With r2SCAN+D3(BJ), we obtain for La4HF3Cl8 [Imm2, orthorhombic] (under an applied pressure of 1 GPa) a volume of 22.8 Å³ per atom.
Calculations on Pd3NiAu2 [P4/mmm, tetragonal] with r2SCAN yield a net moment of 0.26 μB per atom.
With PBEsol, we obtain for Mg3CdZn2Se6 [Cm] a mean electron mass of 0.14 electron masses.
With PBEsol, we obtain for Ga5AlN3As3 [P3m1] (+2.4% biaxial strain in the (0001) plane) a volume of 17.0 Å³ per atom.
With PBEsol, we obtain for Rb2InGaAs2O [Cm, monoclinic] (under an applied pressure of 1 GPa) a volume of 24.8 Å³ per atom.
Experiment gives MnAlGe (P4/nmm) a band gap of 0 eV (metallic, no gap). With PBEsol, we obtain for manganese aluminum germanide (MnAlGe) [Pmmn, orthorhombic] (parallel spin alignment) a calculated band gap of 0.00 eV.
In the lab, Na3SbO4 (phase not stated) shows a formation enthalpy of -352 kcal/mol, or -1.91 eV/atom (298 K). With r2SCAN, we obtain for trisodium antimonate (Na3SbO4) [I-43m, cubic] an energy of formation of -1.67 eV per atom.
With PET-MAD-S 1.6 (machine-learned potential), we obtain for Sc5GaN6 [C2/m, monoclinic] (biaxially strained by +3% in the (001) plane, cell otherwise fixed) an energy relative to the unstrained cell of 29.40 meV/atom and a mean in-plane stress, positive in tension of 13.41 GPa.
With LDA, we obtain for ScBN2 [Pmma, orthorhombic] (remark: doubtful: the gap is so narrow that the bands may be inverted) a hole mass (harmonic mean over directions) of 0.610 m_e.
With PBEsol, we obtain for Ti2Rh2GaAl [P-6m2, hexagonal] an energy of formation of -0.77 eV per atom.
Calculations on Sc4Li3Zn [P4/mmm] (on the lattice of Sc4Pd3Zn) with LDA yield a density of states within about 0.2 eV of the Fermi level of 1.281 states/eV per atom.
Calculations on magnesium tin nitride (MgSnN2) [Cm, monoclinic] with SevenNet-l3i5+D3(BJ) (machine-learned potential) yield a volume of 14.0 Å³ per atom.